- CSi7 (Cm, no. 8): DFT-PBEsol density of states within about 0.2 eV of the Fermi energy 0.112 states/eV per atom
- CsCoCl3 (P63/mmc), spins alternating (0001) planes: AM05 density of states within about 0.2 eV of the Fermi energy 1.477 states/eV per atom, maximum atom-resolved spin moment 2.398 μ_B [experiment: CsCoCl3 (P63/mmc): ordered moment = 3.11 μB (single crystal, for Co, neutron diffraction)]
- CdFPPb (P-6m2, no. 187), on the lattice of CdHgPF: DFT (LDA) density of states within about 0.2 eV of the Fermi energy 0.388 states/eV per atom, average Fermi velocity 7.575 10⁵ m/s
- MoO6TaV2 (R3, no. 146): DFT-PBEsol density of states within about 0.2 eV of the Fermi energy 0.422 states/eV per atom, spin polarisation of the electronic states near the Fermi level 73.30 %, maximum atom-resolved spin moment 1.404 μ_B
- GaIn2S3 (Immm, no. 71), -1.5% biaxial strain in the (001) plane: DFT-PBEsol density of states within about 0.2 eV of the Fermi energy 0.343 states/eV per atom
- AlBiNi3 (P-6m2, no. 187): r2SCAN+rVV10 density of states within about 0.2 eV of the Fermi energy 0.582 states/eV per atom
- KBiTi2Se6 (P4/mmm): DFT-PBEsol (remark: doubtful) density of states within about 0.2 eV of the Fermi energy 0.334 states/eV per atom
- ZrTiSe3Te, sheet: DFT-PBEsol density of states within about 0.2 eV of the Fermi energy 0.265 states/eV per atom
- NbSnSe4, sheet, on the lattice of NbSnS4: DFT-PBE density of states within about 0.2 eV of the Fermi energy 0.431 states/eV per atom
- B2 ScAg (Pm-3m): DFT-PBE density of states within about 0.2 eV of the Fermi energy 0.842 states/eV per atom, average Fermi velocity 4.427 10⁵ m/s
- TiCrC (P3m1): DFT-PBE density of states within about 0.2 eV of the Fermi energy 0.841 states/eV per atom, average Fermi velocity 1.754 10⁵ m/s, spin polarisation of the electronic states near the Fermi level -16.70 %, maximum atom-resolved spin moment 0.481 μ_B
- Al2AsP3Sb2 (Amm2, no. 38): DFT-PBE density of states within about 0.2 eV of the Fermi energy 0.374 states/eV per atom
- Fe7Pd (Cmmm, no. 65), +1% uniaxial strain along [100]: DFT (LDA) density of states within about 0.2 eV of the Fermi energy 0.949 states/eV per atom, spin polarisation of the electronic states near the Fermi level 2.60 %, maximum atom-resolved spin moment 2.703 μ_B
- Br2MoP2W (P-6m2, no. 187): DFT-PBEsol density of states within about 0.2 eV of the Fermi energy 0.973 states/eV per atom
- ZrMoGeSi3 (Amm2), -2.25% uniaxial strain along [100]: DFT-PBE density of states within about 0.2 eV of the Fermi energy 0.391 states/eV per atom
- AlP (P6_3/mmc, no. 194): rSCAN density of states within about 0.2 eV of the Fermi energy 0.101 states/eV per atom, energy difference ΔE with respect to the zincblende phase 319.9 meV per atom